Simulation summary

tetragonal HfZrSiGeO₈ (space group I4̄m2)
functional: DFT-PBE
electron effective mass: 1.49 m₀

orthorhombic Pb₂BiTaO₆ (space group Amm2), (001)-plane biaxial strain: +0.5%
functional: MACE-MPA-0 (machine-learned potential)
strain energy E_s: 0.296 meV per atom
⟨σ_∥⟩ (tension positive): 0.532 GPa

orthorhombic Ni₃Au₂Cd₃ (space group Pmmm), (001)-plane biaxial strain: +0.8%
functional: PET-OMAD-S (machine-learned potential)
lowest Γ-point phonon frequency excluding acoustic modes (imaginary reported as negative): 61.40 cm^-1

rhombohedral Al₄PAs₂Sb (space group R3m)
functional: MACE-MPA-0 (machine-learned potential)
elastic stiffness coefficient c44: 30.12 GPa

orthorhombic ZrPtSi₄ (space group Amm2), pressure: 3 GPa
functional: PET-MAD-S 1.6 (machine-learned potential)
remark: doubtful: it relaxed to a cell whose proportions differ from the given one's by over 8%
volume per atom: 15.0 Å³/atom

Mg3Zn5O8 (space group Pm), -2% uniaxial strain along [001]
functional: rigid-ion Morse (force field)
strain energy E_s: 1.507 meV per atom
applied uniaxial stress (σ > 0 for tension): -1.998 GPa

LiNbO3-type ZnGeO₃
functional: DFT-PBEsol
volume per atom: 9.6 Å³/atom

monoclinic MgGeO₃ (space group C2/m)
functional: PBE0@PBE
calculated smallest valence-to-conduction band gap at the same k-point: 5.457 eV
measured: MgGeO3 (Pbca): optical gap = 5.68 eV (polycrystal, 295 K, diffuse reflectance)

cubic Laves phase SrPd₂
functional: DFT (LDA)
DOS within ~0.2 eV of E_F: 0.485 states/eV per atom

Hg2TeS (space group Ima2)
functional: DFT-PBEsol
volume per atom: 24.5 Å³/atom

orthorhombic Co₃RuSi₈ (space group Pmmm)
functional: PET-OMat-S (machine-learned potential)
bulk modulus: 165 GPa

orthorhombic HfTiO₂S₂ (space group Cmmm), pressure: 16 GPa
functional: PET-OMat-S (machine-learned potential)
volume per atom: 14.3 Å³/atom

tetragonal HfZr₂TiO₈ (space group I4̄2m), uniaxial strain ε = +1% along [110]
functional: DFT-PBEsol
volume per atom: 10.8 Å³/atom

KLaTi2O6 (space group P4/mmm), -1.6% biaxial strain in the (001) plane
functional: DFT-PBE
remark: doubtful
direction-averaged hole mass m_h (harmonic mean): 1.181 m₀

Na4RuPtSb4 (space group C2/m), +2.25% uniaxial strain along [010]
functional: MACE-MPA-0 (machine-learned potential)
volume per atom: 26.1 Å³/atom

monoclinic Rb₄ZnHgCl₈ (space group Pm)
functional: r2SCAN+rVV10
remark: doubtful
direction-averaged hole mass m_h (harmonic mean): 1.357 m₀

ScInN2 (space group Pmn21)
functional: DFT-r2SCAN
E_f: -0.97 eV per atom

cubic BN (space group F4̄3m), pressure: 4.5 GPa
functional: DFT-PBE
remark: without LO-TO splitting
top zone-centre optical mode: 1043 cm^-1
measured: BN (zinc blende, F-43m) at ambient pressure: highest zone-centre phonon = 1055 cm⁻¹ (UV Raman)

rhombohedral ordered CdS₀.₈Se₀.₂ (space group R3m)
functional: DFT-PBE
unit cell dimension a: 4.227 angstrom
cell length c: 51.83 angstrom
density: 4.779 g/cm3
mean nearest-neighbour (NN) spacing: 2.575 angstrom

MgZn3S4 (space group P3m1)
functional: DFT-PBEsol
remark: without LO-TO splitting
top zone-centre optical mode: 388 cm^-1

Cu3ZnV8O16 (space group C2)
functional: PBE+U
volume per atom: 11.1 Å³/atom

trigonal Ga₂Al₂Se₃S (space group P3m1), pressure: 3 GPa
functional: PBE+D3(BJ)
volume per atom: 22.0 Å³/atom

Zr3SiO8 (space group Cmmm)
functional: MACE-MPA-0 (machine-learned potential)
E_f: -3.21 eV per atom

rhombohedral AlBPSb (space group R3m)
functional: DFT-PBE
calculated energy band gap: 0.76 eV

monoclinic ordered Hf₀.₅Ti₀.₅O₂ (space group C2/m), (001)-plane biaxial strain: +1.5%
functional: SevenNet-l3i5 (machine-learned potential)
strain energy E_s: 6.003 meV per atom
⟨σ_∥⟩ (tension positive): 4.672 GPa

trigonal Sn₂PtS₅Se (space group P3m1), uniaxial strain ε = +1% along [0001]
functional: PBE+D3(BJ)
unit cell dimension a: 3.656 angstrom
cell length c: 16.59 angstrom
density: 5.810 g/cm3
mean nearest-neighbour (NN) spacing: 2.535 angstrom
minimum distance from Sn to its nearest neighbors: 2.577 angstrom
longest Sn–neighbour distance in the first coordination sphere: 2.675 angstrom

Hf2TaNbC4 (space group Imma), Imma order with 62% unlike pairs
functional: WC
DOS within ~0.4 eV of E_F: 0.279 states/eV per atom

hexagonal Ta₄VN₅ (space group P6̄m2), (0001)-plane biaxial strain: +1.6%
functional: DFT-r2SCAN
volume per atom: 10.7 Å³/atom

orthorhombic Ca₂HfO₄ (space group Pbam)
functional: DFT-PBE
direction-averaged hole mass m_h (harmonic mean): 1.513 m₀

orthorhombic GeSi₄C₄Sn (space group Imm2)
functional: GFN1-xTB (tight binding)
volume per atom: 13.2 Å³/atom

monoclinic Nb₃V₂N₅ (space group C2/m)
functional: DFT-PBE
remark: not the ground state
E_f: -0.95 eV per atom

tetragonal YNbO₄ (space group P4̄m2), pressure: 12 GPa
functional: GW (G₀W₀@PBE)
calculated smallest valence-to-conduction band gap at the same k-point: 3.201 eV
measured: YNbO4 (monoclinic fergusonite, C2/c) at ambient pressure: band gap = 4.55 eV (powder, UV-vis diffuse reflectance)